Crystal, Symmetry, System, Method, Remark, Theoretical direct gap Eg^dir [eV], experiment
Rb2Zn3(SeO3)4, P21/c, on the r2SCAN structure, G0W0 from HSE06, -, 7.48, -
monoclinic KClO₃, -, -, PBE0, -, 8.15, band gap 8.0 eV (reflection and photoemission yield spectra)
tetragonal Na3SbS4, P-421c, -, HSE06, -, 3.17, -
jeppeite (Ti₆K₂O₁₃), -, -, r2SCAN, -, 3.37, band gap 3.5 eV (powder)
tetragonal InTlSe₂, #140, after r2SCAN+rVV10 structural relaxation, HSE06 with spin-orbit coupling, -, 0.89, "smallest direct gap 1.36 eV (TlSe type, single crystal, forbidden direct transition, extrapolated to zero pressure, optical absorption)"
Rb2CuVS4, Fddd, -, PBE+D3, -, 1.55, -
chalcopyrite CuGaS2, I-42d, -, B3LYP, -, 2.18, band gap 2.4 eV
tetragonal InAgS₂, -, at the r2SCAN geometry, HLE17, -, 1.29, "band gap 1.9 eV (chalcopyrite, 298 K, low-temperature form)"
hydrophilite (CaCl₂), -, -, HSEsol, -, 6.93, "band gap 10.5 eV (single crystal, XPS and quantum yield)"
Cd₂SrSb₂, #164, after r2SCAN+rVV10 structural relaxation, r2SCANh, -, 0.82, -
wurtzite CdSe, #186, after r2SCAN+rVV10 structural relaxation, r2SCAN with spin-orbit coupling, -, 1.03, "band gap 1.74 eV (α, 298 K)"
K3Cu3Th2S7, Cmcm, -, PBEsol, -, 1.27, "optical gap 2.49 eV (at an unstated temperature, by optical spectroscopy)"
PrScO3, Pnma, on the r2SCAN structure, DD-RSH-CAM, 4f levels left out, 7.38, band gap 4.74 eV
K3Ta2AsS11, Cc, on the r2SCAN structure, CAM-B3LYP, -, 5.68, "optical gap 2.21 eV (powder, electronic absorption spectroscopy)"
MnNa₂Ge₂Se₆, #140, -, BLYP, -, 1.02, -
cubic W₂ZrO₈, #198, at the r2SCAN geometry, DD-RSH-CAM with spin-orbit coupling, -, 7.22, band gap 4.0 eV (powder)
Li2SiO3, Cmc21, -, HSE06+D3, -, 7.74, -
kyawthuite (BiSbO₄), -, -, PBE, -, 2.41, -
trirutile Ta₂NiO₆, -, -, B3LYP, -, 4.71, -
monoclinic NbLaO₄, -, -, r2SCAN, -, 4.40, "band gap 4.35 eV (monoclinic fergusonite, powder, UV-vis diffuse reflectance)"
C40 CrSi2, P6222, -, rev-vdW-DF2, -, 0.53, smallest direct gap 0.67 eV (optical absorption)
zircon-type HoPO₄, -, -, r2SCANh, 4f levels left out, 7.91, -
YMnO3, P63cm, on the r2SCAN+U structure, r2SCANh, -, 2.04, "optical gap 1.35 eV (powder, absorption edge)"
chalcopyrite CdGeAs₂, -, -, HSE06, -, 0.46, band gap 0.53 eV